First-principles data

1. monoclinic PbAlF5 (P2/c, monoclinic): r²SCAN formation energy -3.30 eV per atom
2. tetragonal Ba3In2O5Cl2 (I4/mmm, tetragonal): r²SCAN volume 18.9 Å³ per atom; vs measured: volume = 18.64 Å³/atom (diffraction)
3. tetragonal ditantalum silicide (110) (I4/mcm, tetragonal): r2SCAN+rVV10 surface energy 3.36 J/m²
4. AlGa2InSb4 strained by +2%: HSE with spin-orbit coupling, exact exchange interpolated by composition height of the lowest X or L valley 0.149 eV
5. rhombohedral Sc2Ni3Sn2 (R3m, rhombohedral): r²SCAN volume 16.7 Å³ per atom
6. rhombohedral Ca3Pr3Mg4Pd12 (R3m, rhombohedral): r²SCAN formation energy -0.72 eV per atom
7. perovskite potassium magnesium fluoride (Pm-3m, cubic): PBEsol, at 300 K with vibrations volume at 300 K with vibrations by PBEsol 13.03 Å³ per atom; vs measured: volume = 12.70 Å³/atom (diffraction)
8. tetragonal Bi2OTeS (P4/nmm, tetragonal): a learned potential, which relaxed it where DFT didn't volume, as a learned potential alone relaxes it 24.20 Å³ per atom, formation energy, as a learned potential alone relaxes it -0.508 eV per atom, energy above rivals, as a learned potential alone relaxes it 91 meV per atom
9. PtS-type platinum(II) oxide (211): r2SCAN+rVV10 surface energy 1.46 J/m²
10. HfMoO2(PO4)2 (P4/n): r²SCAN density 4.91 g/cm³, cohesive energy 5.96 eV/atom
11. Tl2CdCl4 (P21/m): r2SCAN+rVV10 formation energy -1.26 eV per atom
12. cubic antiperovskite Ca3AsN: r2SCAN+rVV10 volume 21.1 Å³ per atom; vs measured: Ca3AsN (Pnma): volume = 21.54 Å³/atom (diffraction)